[r2SCAN] cubic sodium hydride (space group Fm-3m) (remark: doubtful; without LO-TO splitting): top zone-centre optical mode = 470 cm-1; vs experiment: highest zone-centre phonon = 500.3 cm⁻¹ (powder, zone-centre TO phonon)
[MACE-MPA-0 (machine-learned potential)] tetragonal InGa4N5 (space group I-4): softest optical mode frequency at q = 0 (negative if unstable) = 143.7 cm-1
[RPBE] Ga5Al2PAs6 (space group R3m): electron effective mass = 0.07 mₑ
[PET-OMat-S (machine-learned potential)] Cd4SSeTe2 (space group Pm), +3% biaxial strain in the (001) plane: E_strain = 10.91 meV per atom, mean in-plane stress σ∥ (positive = tensile) = 1.798 GPa
[PBE] In5P3As2 (space group Cm), -1% uniaxial strain along [001]: E_strain = 0.774 meV per atom, uniaxial stress σ (positive in tension) = -0.902 GPa
[PBE] orthorhombic K2BaSi4 (space group Ima2), +2.4% uniaxial deformation along [010], cell otherwise fixed: avg. NN distance rNN = 2.819 Å, d_min(Si–first shell) = 2.409 Å, longest Si–neighbour distance in the first coordination sphere = 2.471 Å
[r2SCAN] tetragonal TiV4Si3 (space group I4/mcm), -1.5% isotropic strain within the (001) plane: E_strain = 8.642 meV per atom, mean in-plane stress σ∥ (positive = tensile) = -6.771 GPa
[PBE+U] orthorhombic BaV3O7 (space group Pmmn): maximum local spin moment = 1.070 μB
[r2SCAN] MgSe2 (space group P63/mmc): theoretical density = 4.083 g/cm^3, avg. NN distance rNN = 2.495 Å, a = 4.167 Å, c lattice constant = 9.858 Å, average Se-site bond length (first coordination sphere) = 2.382 Å
[PBEsol] orthorhombic BaPbZr2O6 (space group Pmm2): electron effective mass = 0.67 mₑ
[GFN1-xTB (tight binding)] rock-salt boron nitride: G_VRH = 288.5 GPa, E_VRH = 689.2 GPa, structural energy difference relative to the P-6m2 form = 1696 meV per atom, Voigt-Reuss-Hill Poisson ratio ν_VRH = 0.195; vs experiment: BN (F-43m): Poisson's ratio = 0.12 (single crystal, dense-aggregate value from single-crystal elastic constants); BN (cubic, F-43m): shear modulus = 405 GPa (polycrystal, 298 K, binderless sintered, grain size 2-12 um); BN (phase not stated): Young's modulus = 83 GPa (ceramic, hot pressed, about 5% porosity)
[MACE-MPA-0 (machine-learned potential)] Li2MgPb (space group P63/mmc): softest optical mode frequency at q = 0 (negative if unstable) = -84.18 cm-1
[PET-OMat-S (machine-learned potential)] Fe5PtNi4 (space group P4/mmm), +5.4% shear strain between [100] and [001]: E_strain = 14.97 meV per atom, shearing stress = 7.369 GPa
[PBE] ilmenite cadmium metastannate: atomic volume = 13.6 A^3/atom
[r2SCAN] trigonal InGa3N4 (space group P3m1): theoretical min. direct gap = 1.072 eV; vs experiment: InGa3N4 (alloy, P63mc): band gap = 2.55 eV (film, 105 nm, 295 K, optical transmission)
[PBE] tetragonal Sr3HfTi2O9 (space group P4/mmm): theoretical energy gap = 1.75 eV
[GW (G0W0@PBE)] beta-stannous sulfide, uniaxial [001] strain of +2.4%: theoretical energy gap = 0.74 eV; vs experiment: unstrained SnS (Pnma): band gap = 1.07 eV
[EAM (force field)] orthorhombic CoPtPdAg (space group Pmmm): G_VRH = 66.23 GPa, E_VRH = 179.5 GPa, Voigt-Reuss-Hill Poisson ratio ν_VRH = 0.355, aggregate compressional wave velocity VP = 4.638 km/s, aggregate shear-wave velocity VS = 2.200 km/s, Debye temperature from elastic constants = 304.2 K
[GLLB-SC] trigonal CdZn3S3Se (space group P3m1): theoretical min. direct gap = 2.686 eV
[PBEsol] BaAl2SnO6 (space group R32), at 5 GPa: atomic volume = 10.7 A^3/atom
[PBE] PtPI, freestanding sheet, biaxial strain ε∥ = +2%: E_strain = 7.167 meV per atom, average in-plane stress (tensile positive) = 1.408 N/m
[SevenNet-l3i5 (machine-learned potential)] zinc monoxide, uniaxial [1-100] strain of -2%: atomic volume = 12.3 A^3/atom; vs experiment: unstrained ZnO (P63mc): volume = 11.90 Å³/atom (293 K, diffraction)
[r2SCAN] In4P2AsSb (space group P-4m2) (remark: without LO-TO splitting): top zone-centre optical mode = 309 cm-1
[HSE06@PBE] rhombohedral lanthanum orthotellurate (space group R-3): theoretical energy gap = 5.60 eV; vs experiment: La2TeO6 (P212121): optical gap = 4.3 eV (roughly, at an unstated temperature, from a diffuse-reflectance Tauc plot, on a powder)
[PBEsol+SOC] tetragonal CsKMgSe2 (space group P-4m2): electron effective mass = 0.29 mₑ
[LDA+SOC] palladium ditelluride, freestanding sheet: valence band maximum below the vacuum level = 5.36 eV
[SevenNet-0 (machine-learned potential)] Ca3PH3 (space group Pm-3m): atomic volume = 22.8 A^3/atom
[PBE] tetragonal Pt2CuAl (space group P4/mmm), +0.5% isotropic strain within the (100) plane: atomic volume = 14.2 A^3/atom
[MACE-MPA-0 (machine-learned potential)] ilmenite-type potassium metaantimonate, strained +4.5% in shear between [0001] and [11-20]: E_strain = 2.304 meV per atom, shearing stress = 1.035 GPa
[HSEsol] rhombohedral MoSTe (space group R3m), +1.2% isotropic strain within the (0001) plane: theoretical energy gap = 0.72 eV
[MACE-MPA-0 (machine-learned potential)] LiSr4Mg (space group I422), -1.5% biaxial strain in the (100) plane: E_strain = 1.477 meV per atom, mean in-plane stress σ∥ (positive = tensile) = -0.371 GPa
[LDA] SnSb2Se2Te2, freestanding sheet (remark: doubtful): E_vac − E_CBM = 4.72 eV